Simulation summary

SrCrFeP2 in I-4m2 by r2SCAN+SOC => calculated electronic band gap 0.0 eV
wurtzite zinc telluride, -3% biaxial strain in the (11-20) plane by CHGNet 0.3.0 (machine-learned potential) => volume per atom 29 Å³ per atom [measured: unstrained ZnTe (P63mc): volume = 27.59 Å³/atom (diffraction)]
CuAgGa4As2Te4 in C222, at 4 GPa by PET-MAD-S 1.6 (machine-learned potential) => volume per atom 25 Å³ per atom
AlNi in C2/m, no. 12 by MACE-MPA-0 (machine-learned potential) => volume per atom 13 Å³ per atom [measured: AlNi (Pm-3m): volume = 11.96 Å³/atom (diffraction)]
Cd₆S₂Se₃Te in Cm, no. 8, -1.6% biaxial strain in the (001) plane by r2SCAN => volume per atom 28 Å³ per atom
FeCoSi in P63/mmc by WC => net magnetic moment μ 0.7 μB per atom
RuCo₃GeSi₃ in R3, no. 146 by LDA => DOS within ~0.2 eV of EF 0.716 states/eV per atom, degree of spin polarisation around EF -18.08 %, maximum site-projected spin moment 0.176 Bohr magnetons
Na₅CuN₂ in I4/mmm, no. 139, -0.5% uniaxial strain along [001] by PBEsol => DOS within ~0.2 eV of EF 0.425 states/eV per atom, strain energy per atom 0.261 meV/atom, axial stress under uniaxial loading (tensile positive) -0.568 GPa
Mg₂MoO₅ in Cmcm, no. 63, at 5 GPa by DD-r2SCANH => calculated electronic band gap 3.7 eV
HfZr₆In in Amm2, no. 38, +1.6% uniaxial strain along [001], other dimensions held by HSE12s => DOS within ~0.4 eV of EF 1.011 states/eV per atom
RuYF6 in R-3m, on the lattice of RuAuF6 by PBEsol => net magnetic moment μ 0.1 μB per atom
MgLaAgSi₂ in I4̄m2, no. 119 by HSE06 => enthalpy of formation -0.5 eV per atom